First-principles data

According to HSE12s, La3Y2LuO9 (P3m1) (-2.25% biaxial strain in the (10-10) plane) has a computed E_g of 5.06 eV.

According to HSE06, Y₂In₄O₉ (Cm, monoclinic) ((001) plane strained biaxially by +2%) has a computed E_g of 2.82 eV.

According to evGW0@r2SCAN, CdHfF₆ (R-3, rhombohedral) (P = 6 GPa) has a computed E_g of 9.66 eV.

At the HSE06 level, Pd3TeSe5 (R3) shows a computed E_g of 0.00 eV.

According to DD-PBE0, C5H11NO2 (P21/c) (at 2 GPa) has a computed E_g of 9.74 eV.

According to HSE06, Ba₃CaTe₂Se₂ (Imm2, orthorhombic) has a computed E_g of 2.40 eV.

At the r2SCAN-L level, BaZn₂As₂ (P-3m1, trigonal) ((0001) plane strained biaxially by -2%) shows a computed E_g of 0.63 eV. Experiment gives unstrained BaZn2As2 (tetragonal ThCr2Si2-type (beta), I4/mmm) a band gap of 0.23 eV (ceramic, four-probe dc conductivity).

According to r2SCAN, HfWO₅ (Pm, monoclinic) ((001) plane strained biaxially by +2%, remaining dimensions unchanged) has a computed E_g of 1.86 eV.

According to TPSS, Zr₂PdSi₂ (Immm, orthorhombic) has a computed E_g of 0.00 eV.

According to HSE06+D3, Bi₃SbSe₂Te₄ (Pm, monoclinic) has a computed E_g of 0.59 eV.

According to HSE03, Zr₂FeSi₂ (C2/m, monoclinic) has a computed E_g of 0.00 eV.

According to CAM-B3LYP, In₇Te₁₀ (R32, rhombohedral) (P = 4.5 GPa) has a computed E_g of 4.16 eV.

According to r2SCANh, Pb₃Mg₃S₂Se₄ (Cm, monoclinic) has a computed E_g of 1.91 eV.

At the r2SCAN level, V₆GaRh (Pm-3, cubic) shows a computed E_g of 0.00 eV.

At the revM11 level, Mg₂Cd₂S₃Te (R3m, rhombohedral) shows a computed E_g of 6.52 eV.

At the HSE06 level, Cd₄SSe₂Te (Amm2, orthorhombic) (P = 2 GPa) shows a computed E_g of 1.13 eV.

According to LAK, MgHg₂Zn₂Te₅ (F222, orthorhombic) has a computed E_g of 0.81 eV.

At the HSE06 level, Ba2LaTaO6 (P21/c) (+6.75% shear strain between [001] and [010]) shows a computed E_g of 4.93 eV.

According to HSE12s, Sn₃O₄ (P2₁/c, monoclinic) has a computed E_g of 2.72 eV. As measured, Sn3O4 (P21/c) has a band gap of 2.61 eV (nanostructure, diffuse reflectance).

According to r2SCAN, In4SnSe8 (R3m) (+1.5% uniaxial strain along [1-100]) (remark: doubtful: the gap is so narrow that the bands may be crossed or inverted) has a computed E_g of 0.05 eV.

At the r2SCAN+D3(BJ) level, ZrPtS₄ (C2/m, monoclinic) shows a computed E_g of 1.15 eV.

At the HSE06 level, SrCuSeF (P4/nmm) (-1.5% biaxial strain in the (001) plane) shows a computed E_g of 2.57 eV. In the lab, SrCuSeF (P4/nmm) shows a band gap of 2.8 eV (film, UV-vis-NIR optical transmission).

At the MN12-SX level, Hf₂Ni₃CuAl₂ (P3m1, trigonal) (P = 9 GPa) shows a computed E_g of 0.00 eV.

According to PBE0, Ag2AlBSe4 (I-4) has a computed E_g of 3.05 eV.